First-principles data

PBEsol run on wurtzite BeSe (space group P6₃mc, #186), sheared by +3% between the [11̄00] and [112̄0] axes finished: lowest optical-branch frequency at the BZ center (negative for an imaginary mode) = 93.46 cm-1, average lattice thermal conductivity at room temperature = 86.57 W m⁻¹ K⁻¹, lattice thermal conductivity κ⊥ (normal to c) at room temperature = 87.68 W m⁻¹ K⁻¹, c-axis lattice thermal conductivity at room temperature = 84.34 W m⁻¹ K⁻¹, direction-averaged lattice contribution to the thermal conductivity at room temperature with every element isotopically pure = 193.9 W m⁻¹ K⁻¹
HSEsol run on Zn₂Ti₃Si (space group P4/mmm, #123) finished: N(E) within ~0.2 eV of EF = 0.552 states/eV per atom
PBEsol run on SrCu2Cd (space group R-3m) finished: atomic volume = 22.0 Å³ per atom
PBE0-1/3 run on tungstenite (WS₂) (space group P6₃/mmc, #194), external pressure of 4 GPa finished: calculated band gap = 2.26 eV [expt.: WS2 (P63/mmc) at ambient pressure: band gap 1.35 eV (indirect)]
r2SCAN+rVV10 run on Ta₂Nb₅ (space group R3̄m, #166) finished: N(E) within ~0.2 eV of EF = 1.374 states/eV per atom
r2SCAN-L run on Al₆NP₅ (space group P3m1, #156) finished: harmonic mean of the directional hole effective masses = 0.448 mₑ
MACE-MPA-0 (machine-learned potential) run on RbScZnBr6 (space group P312) finished: lowest optical-branch frequency at the BZ center (negative for an imaginary mode) = 36.87 cm-1
PBEsol run on Al₇PAs₅Sb (space group R3m, #160) finished: electron band mass = 0.32 mₑ
LAK run on RuCrZrTa (space group P4mm, #99) finished: N(E) within ~0.2 eV of EF = 0.489 states/eV per atom, average band velocity magnitude at EF = 4.340 10⁵ m/s, spin polarization near the Fermi level = -65.30 %, maximum local spin moment = 1.643 μB
PBEsol run on V3Al4 (space group Immm) finished: N(E) within ~0.2 eV of EF = 0.807 states/eV per atom
r²SCAN run on SnPbSSe (space group R3m, #160), (0001) biaxial strain, ε∥ = +2.4%, ε⊥ = 0 (remark: doubtful: the cells may differ in a second way, such as a distortion that only some of them made, so their differences needn't come from the stated change) finished: lowest optical-branch frequency at the BZ center (negative for an imaginary mode) = -42.36 cm-1
PET-OMat-S (machine-learned potential) run on monoclinic Lu2O3 (space group C2/m) finished: lowest optical-branch frequency at the BZ center (negative for an imaginary mode) = 66.96 cm-1
SevenNet-0 (machine-learned potential) run on CaMg₂BN₃ (space group P6₃/mmc, #194) finished: enthalpy of formation = -0.89 eV/atom
HSE06+BSE run on BaSiS₃ (space group C2/m, #12) finished: Eb (lowest direct exciton) = 0.608 eV, index of refraction n at a wavelength of 589 nm accounting for electron-hole attraction = 2.352
HSE06 run on PtNiBr₆ (space group R3̄, #148) (remark: not the ground state) finished: elastic stiffness coefficient c44 = 23.72 GPa, maximum local spin moment = 1.634 μB, νH = 0.254, longitudinal wave velocity of the polycrystalline aggregate = 3.169 km/s, vt (polycrystal) = 1.819 km/s, ΘD (elastic) = 205.2 K
r²SCAN run on CuZnSb₂ (space group Amm2, #38) finished: electrical resistivity at 300 K = 16.6 micro-ohm cm
GLLB-SC run on S (space group P3₂21, #154) (remark: doubtful: the cells may differ in a second way, such as a distortion that only some of them made, so their differences needn't come from the stated change) finished: calculated band gap = 3.78 eV [expt.: S (Fddd): band gap 2.6 eV (300 K)]
HSE06 run on MoLaN₃ (space group P2₁/m, #11) finished: average bond length from La to its 6 closest atoms = 2.499 Å
r²SCAN run on GaFrO₂ (space group I4̄2d, #122), (001)-plane biaxial strain: -2.4% finished: calculated band gap = 3.64 eV
r²SCAN run on Al₅CoY (space group P4/mmm, #123), uniaxially strained by +1% along [100] finished: lowest optical-branch frequency at the BZ center (negative for an imaginary mode) = 160.2 cm-1
r²SCAN run on wurtzite InSb, sheared by +1.8% between the [11̄00] and [0001] axes (remark: without LO-TO splitting) finished: ω_max(Γ) = 175 cm-1 [expt.: unstrained InSb (zinc blende, F-43m): highest zone-centre phonon 180 cm⁻¹ (Raman spectroscopy)]
RPA@r2SCAN run on SnTi₃O₈ (space group C222, #21) finished: enthalpy of mixing ΔH_mix from the I41/amd end members TiO₂ and SnO₂ = 18.69 meV atom⁻¹
r²SCAN run on InAlK₂Te₄ (space group I4̄2m, #121) finished: mass per unit volume = 4.454 g/cm3, avg. NN distance rNN = 2.916 Å, lattice constant a = 8.698 Å, c lattice constant = 7.199 Å, average of the 4 shortest interatomic distances from the In site = 2.822 Å
HISS run on NbTiSi₄C₆ (space group Pmm2, #25) finished: calculated band gap = 0.00 eV
HISS run on MnZnGa (space group P4/nmm) (remark: doubtful) finished: atomic volume = 16.9 Å³ per atom
PET-OMAD-S (machine-learned potential) run on Al₆ScY₂ (space group P6/mmm, #191) finished: Hill-averaged shear modulus GH = 57.69 GPa, Hill-averaged Young's modulus = 137.1 GPa, elastic stiffness coefficient c11 = 164.3 GPa, elastic stiffness coefficient c12 = 40.66 GPa, elastic stiffness coefficient c13 = 45.00 GPa, elastic stiffness coefficient c33 = 91.90 GPa
PET-MAD-S 1.6 (machine-learned potential) run on BaZnAlSi2 (space group I-4m2) finished: Hill-averaged shear modulus GH = 36.83 GPa, Hill-averaged Young's modulus = 92.46 GPa, elastic stiffness coefficient c11 = 103.7 GPa, elastic stiffness coefficient c12 = 52.46 GPa, elastic stiffness coefficient c13 = 45.31 GPa, elastic stiffness coefficient c33 = 79.85 GPa
r²SCAN run on Nb5Fe (space group P4/mmm) (remark: without LO-TO splitting) finished: ω_max(Γ) = 241 cm-1
PET-OMat-S (machine-learned potential) run on Ti₂Ta₃CN₄ (space group P6̄m2, #187) finished: incompressibility = 283 GPa
r2SCAN+D3(BJ) run on TiLa₂MgO₆ (space group R3̄, #148) (remark: without LO-TO splitting) finished: ω_max(Γ) = 740 cm-1 [expt.: TiLa2MgO6 (P21/c): highest zone-centre phonon 722.2 cm⁻¹ (powder, Raman)]
HSE12s run on Bi2Se3 (space group P-3m1) finished: calculated band gap = 0.91 eV [expt.: Bi2Se3 (R-3m): band gap 0.3 eV (298 K)]
PBEsol run on Ga₂KCsS₄ (space group I422, #97) finished: atomic volume = 25.0 Å³ per atom